First-principles data

V2Ir9Cu (P4/mmm), neutral Vac_{Ir} defect (site 3 of 4), 48-atom cell / GGA-PBEsol / electronic density of states near the Fermi level (within about 0.4 eV) 0.821 states/eV per atom
Sc4Ni2ZnGa (R-3m) / PET-OMat-S (machine-learned potential) (remark: without LO-TO splitting) / ω_max(Γ) 233 cm-1
Y2IrNi (0 1 0) (Amm2), 7.7 Å film / HSE / electronic density of states near the Fermi level (within about 0.2 eV) 0.421 states/eV per atom
L12 PdCu3 (Pm-3m), (311) surface, 5.5 Å film / r²SCAN / mean NN distance 2.495 Å / height difference between the highest and lowest nuclei in the film 4.328 Å / minimum interatomic distance 2.451 Å
Nb4B2SnAs (P-6m2), (11-20) surface, 6.6 Å film / MACE-MPA-0 (machine-learned potential) / surface energy 2.15 J m⁻²
Ba3TaN3 (Cmcm) / BLYP (remark: doubtful: it includes the strain energy of another functional's geometry) / E_form -1.18 eV per atom
TiNbMoCo (Imm2), (010) surface, 6.4 Å film / HSE / electronic density of states near the Fermi level (within about 0.2 eV) 0.985 states/eV per atom
LaScNi2Sn2 (10-10) (P-3m1), 11.5 Å film / HSE03 (remark: doubtful: it includes the strain energy of another functional's geometry) / surface energy 1.62 J m⁻²
Ta8Au (I4/mmm) / GGA-PBEsol / electronic density of states near the Fermi level (within about 0.2 eV) 0.755 states/eV per atom
tetragonal CeC2 (1 1 0), 13.1 Å film / r2SCAN+D4 / surface energy 0.95 J m⁻²
InVO4, film, in (001) orientation,, about 7 Å thick, with Se for the outermost O / GGA-PBEsol / work function φ 4.91 eV
InGa2As3 (Pmm2), Fe_{Ga} defect (site 1 of 3), 1 in 8 / DFT-LDA (remark: doubtful: the moment doesn't fit the electron count, so bands are partly filled on this k-mesh) / calculated electronic gap between occupied and empty levels 0.000 eV
hexagonal ZrO, Sc_{Zr} defect (6-fold site), 5.56% Sc / GGA-PBEsol / electronic density of states near the Fermi level (within about 0.4 eV) 0.099 states/eV per atom
LaPrNi4In2 (C2/m) / MACE-MPA-0 (machine-learned potential) / E_form -0.41 eV per atom
orthorhombic BiFeO3 (1 0 0), 8.3 Å film / r2SCAN+rVV10 (remark: not the ground state) / magnetization M 1.00 μ_B/atom
SnPtO4 (I41md), (110) surface, 6.9 Å film / r²SCAN / ionization energy 6.91 eV
BeZnS2 (0 1 0) (Cm), 9.0 Å film / r2SCAN+D4 / surface energy 0.70 J m⁻²
In4Al3Sb7 (Cm), Ge substituting for Sb (site 5 of 7), 1 in 21 / TASK / calculated maximum gap around the Fermi energy 1.226 eV / calculated electronic gap between occupied and empty levels 0.000 eV
Hf3Zn2 (1 1 0) (P4/mmm), 9.1 Å film / HSE / electronic density of states near the Fermi level (within about 0.2 eV) 0.672 states/eV per atom
BiInSb6Te12 (P1), Sn_{Sb} defect (site 4 of 6), 1 in 12 / HSE06+D3(BJ) (remark: doubtful: it includes the strain energy of another functional's geometry) / substitution energy -0.21 eV
BaSrTaNbO6 (F-43m) / r2SCAN+rVV10 / V/N 13.4 Å3/atom
MgSn2O3 (Pmmn) / DD-r2SCANH / calculated maximum gap around the Fermi energy 2.058 eV / calculated electronic gap between occupied and empty levels 2.058 eV
Ti3Ir2In3 (P-62m), Mo_{Ti} defect, 1 in 9 / MACE-MPA-0 (machine-learned potential) / substitution energy 1.70 eV
Ga3Al3PAs5 (P1), Si substituting for As (site 2 of 5), 1 in 10 / DFT-LDA / calculated maximum gap around the Fermi energy 0.842 eV / calculated electronic gap between occupied and empty levels 0.000 eV
YPd5Ga (P4/mmm), Cd_{Ga} defect, 1 in 4 / HSE / substitution energy 2.05 eV
full-Heusler Co2MnGa, vanadium substitutional on Co, 1 in 16 / r²SCAN (remark: doubtful) / substitution energy 0.31 eV
BaMoF6 (R-3), (11-20) surface, 15.9 Å film / HSE (remark: doubtful: the result may owe much to the strain of another method's geometry) / calculated bandgap energy 0.48 eV
Ca4GeTe3S2 (P1) / r2SCANh / calculated bandgap energy 2.56 eV
ximengite (BiPO4) / GGA-PBEsol / calculated maximum gap around the Fermi energy 4.293 eV / calculated electronic gap between occupied and empty levels 4.293 eV; vs measured: BiPO4 (P21/c): band gap 4.49 eV (powder, diffuse reflectance)
FeCo4Pt5 (1 1 0) (Pmmm), 6.5 Å film / r²SCAN / calculated bandgap energy 0.00 eV
Cu2ZnSnS4 (I-42m), Hg_{Cu} defect, 1 in 8 / DFT-LDA (remark: doubtful: it includes the strain energy of another functional's geometry) / substitution energy 0.66 eV
TaCr2 (Fd-3m), Cu_{Ta} defect, 1 in 8 / r2SCAN+SOC / substitution energy 1.73 eV